[DFT (r2SCAN)] CaCu9Ga2 (I41/amd): bulk modulus K = 117 GPa
[DFT (r2SCAN)] alpha-ThC2: bulk modulus K = 124 GPa
[DFT (r2SCAN)] sillenite-type Bi12SiO20: bulk modulus K = 63 GPa [experimental value: bulk modulus 63 GPa (powder, synchrotron X-ray diffraction under pressure)]
[DFT (r2SCAN)] Ag3Cu3P2S8 (P1): bulk modulus K = 71 GPa
[DFT (r2SCAN)] YTaB4 (Pbam): bulk modulus K = 216 GPa
[r2SCAN+D4] MoTeSe (P-3m1): bulk modulus K = 42 GPa
[r2SCAN+rVV10] Bi2O2Se (I4/mmm): bulk modulus K = 91 GPa
[DFT (r2SCAN)] HgSb2 (P-3m1): bulk modulus K = 25 GPa
[r2SCAN+U] Tm3CrO6 (R-3): bulk modulus K = 175 GPa
[DFT (r2SCAN)] SrCa3Ti4O12 (Pm): bulk modulus K = 161 GPa
[DFT (r2SCAN)] PbNb2O6 (C2/c): bulk modulus K = 105 GPa
[DFT (r2SCAN)] V3Pd (Fm-3m): bulk modulus K = 141 GPa